When cubic titanium platinum silicide (TiPtSi) (F-43m, No. 216) (uniaxially strained by +0.5% along [001]) is calculated with GW (G0W0 from PBEsol), the calculated band gap is 1.3 eV.
We ran DFT-r2SCAN on ScInN2 (P3m1) (-1% biaxial strain in the (0001) plane) (remark: without LO-TO splitting) and found that its ω_max(Γ) is 581 cm^-1.
When a 2D sheet of InGe2SbS5 is calculated with SCAN (remark: doubtful), the ionization energy is 5.5 eV.
We ran MACE-MPA-0 (machine-learned potential) on orthorhombic Au-Ag-Hg compound AuAgHg2 (Pmm2, No. 25) and found that its frequency of the lowest Γ-point optical mode (negative values denote imaginary frequencies) is 32.71 cm^-1.
We ran DFT (LDA) on orthorhombic yttrium gallium aluminum nitride (Y2GaAlN4) (Imma, No. 74) (Imma ordered phase, 62% dissimilar pairs) and found that its energy difference ΔE with respect to the P2/m ordered configuration is 73.14 meV/atom.
When monoclinic WSn3STe7 (Pm, No. 6) is calculated with rev-vdW-DF2, the atomic volume is 30 Å³ per atom.
We ran DFT-PBE on monoclinic In3NPAs (Cm, No. 8) (uniaxially strained by -0.8% along [001]) and found that its atomic volume is 23 Å³ per atom.
We ran revPBE+D3(BJ) on Sn3N4 (I-43d) and found that its electron effective mass m* is 0.17 m_0.
When trigonal Ge2SbScTe5 (P3m1, No. 156) is calculated with HSEsol, the calculated smallest direct gap is 0.628 eV.
When GeSiCSn (P3m1) is calculated with DFT-PBE, the D(E) averaged from about 0.2 eV below to about 0.2 eV above EF is 0.215 states/eV per atom.
When InGaO3 (R-3) (+3.38% shear strain between [1-100] and [11-20]) is calculated with PBE0, the calculated smallest direct gap is 3.855 eV. Measurements on unstrained InGaO3 (β-Ga2O3 type, C2/m) find a band gap of 3.3 eV (approximate).
We ran MACE-MPA-0 (machine-learned potential) on tetragonal WVGe2Si2 (P4mm, No. 99) and found that its atomic volume is 14 Å³ per atom.
When LaLuAl2O6 (I-42m) (-0.75% biaxial strain in the (001) plane) is calculated with DFT-PBE, the electron effective mass m* is 0.75 m_0.
When orthorhombic strontium bismuth niobium oxide (Sr2BiNbO6) (Pmm2, No. 25) is calculated with r2SCAN+rVV10, the atomic volume is 17 Å³ per atom.
We ran DFT-PBE on Mn6IrFeN2 (Fm-3m) and found that its formation enthalpy is -0.1 eV/atom.
We ran DFT-PBEsol on RhIrO4 (Pmn21) and found that its d_max from Rh to its first coordination shell is 1.984 angstrom.
When rhombohedral BiSb3Te6 (R3m, No. 160) (uniaxially strained by -0.5% along [1-100]) is calculated with PBE+D3(BJ), the a-axis lattice constant is 4.285 angstrom, the lattice parameter c is 60.07 angstrom, the ρ_calc is 6.966 g/cc, the average nearest-neighbor distance ⟨dNN⟩ is 3.045 angstrom, the minimum first-shell distance around Bi is 3.056 angstrom and the d_max from Bi to its first coordination shell is 3.229 angstrom.
We ran DFT-PBE on Cu3TeS3Cl (R3m) (+0.5% biaxial strain in the (11-20) plane) and found that its atomic volume is 21 Å³ per atom. In the lab, unstrained Cu3TeS3Cl (R3m) shows a volume of 20.25 Å³/atom (diffraction).
When monoclinic PtSSe (C2/m, No. 12) is calculated with PBE+D3(BJ), the atomic volume is 19 Å³ per atom.
We ran DFT-PBE on monoclinic scandium indium yttrium nitride (Sc2InYN4) (P2/m, No. 10) and found that its atomic volume is 13 Å³ per atom.
We ran DFT-PBEsol on tetragonal Ru-Co compound Ru7Co (P4/mmm, No. 123) (ε = +1.6% along [001], all other strain components zero) and found that its average nearest-neighbor distance ⟨dNN⟩ is 2.617 angstrom, its minimum first-shell distance around Ru is 2.596 angstrom and its d_max from Ru to its first coordination shell is 2.681 angstrom.
We ran r2SCAN+D3(BJ) on monoclinic GaTaS2Se2 (Pm, No. 6) and found that its ρ_calc is 5.763 g/cc, its average nearest-neighbor distance ⟨dNN⟩ is 2.412 angstrom, its a-axis lattice constant is 5.983 angstrom, its unit-cell parameter b is 3.521 angstrom, its lattice parameter c is 6.485 angstrom and its interaxial angle β in the conventional cell is 94.39 deg.
We ran RPBE on cubic cobalt vanadium silicide (Co2VSi) (Fm-3m, No. 225) (with the lattice vectors of Co2FeSi) and found that its frequency of the lowest Γ-point optical mode (negative values denote imaginary frequencies) is 238.6 cm^-1.
We ran MACE-MPA-0+D3(BJ) (machine-learned potential) on monoclinic sodium copper oxide (NaCu7O4) (P2/m, No. 10) (remark: without LO-TO splitting) and found that its ω_max(Γ) is 637 cm^-1.